First-principles data

Formula	Space group	Method	Remark	Pugh's ratio B/G	Speed of sound (longitudinal) [km s⁻¹]	Transverse sound velocity [km s⁻¹]	vm [km s⁻¹]	θ_Debye [K]	Minimum lattice thermal conductivity [W/mK]	observed
MgSnAsP	Cc, #9	r2SCAN+rVV10	-	2.23	4.89	2.59	2.90	291	0.64	-
CaLaFeO4	I4mm, #107	r2SCAN+U	-	2.16	6.83	3.65	4.08	516	1.4	-
La2ZrN2S2	I4/mmm, #139	r²SCAN	-	1.72	6.06	3.47	3.85	428	1.0	-
Ba2AlO3F	P4/nmm, #129	r²SCAN	-	2.09	5.25	2.84	3.17	382	1.0	-
SrLa2IrO6	P21/c, #14	r²SCAN	-	3.34	5.07	2.35	2.64	322	0.91	-
CaMg2Sb2	P-3m1, #164	r2SCAN+rVV10	-	1.48	4.65	2.78	3.07	301	0.61	longitudinal speed of sound = 4.33 km/s (polycrystal), transverse speed of sound = 2.716 km/s (polycrystal)
HfVO4	P2/c, #13	r2SCAN+U	-	2.36	6.96	3.62	4.05	555	1.7	-
Sc4GeC2As	P-6m2, #187	r²SCAN	metallic, and in good metals electrons carry most of the heat	1.54	6.90	4.07	4.51	528	1.3	-
TiVC2	P63/mmc, #194	r²SCAN	metallic, and in good metals electrons carry most of the heat	1.82	9.53	5.37	5.97	840	2.5	-
Pd4Pt2Au3	C2/m, #12	r²SCAN	metallic, and in good metals electrons carry most of the heat	4.18	3.92	1.67	1.89	224	0.64	-
La3Bi2S	P-3m1	r2SCAN+rVV10	metallic, and in good metals electrons carry most of the heat	1.78	3.81	2.16	2.40	224	0.44	-
ScHfTa2C4	P2/m	r²SCAN	metallic, and in good metals electrons carry most of the heat	1.27	7.02	4.35	4.80	630	1.7	-
Ba7B4S13	C2/c, #15	r2SCAN+rVV10	-	1.79	4.16	2.35	2.62	264	0.57	-
Mg6Ni	P-1, #2	r²SCAN	metallic, and in good metals electrons carry most of the heat	1.57	5.89	3.46	3.83	423	0.98	-
Ta4Mo3Ir	Pmmm, #47	r²SCAN	metallic, and in good metals electrons carry most of the heat	2.48	5.08	2.60	2.92	341	0.88	-
ZrTi2Ni2Pd2As4	Pm, #6	r²SCAN	metallic, and in good metals electrons carry most of the heat	2.25	5.43	2.87	3.21	378	0.97	-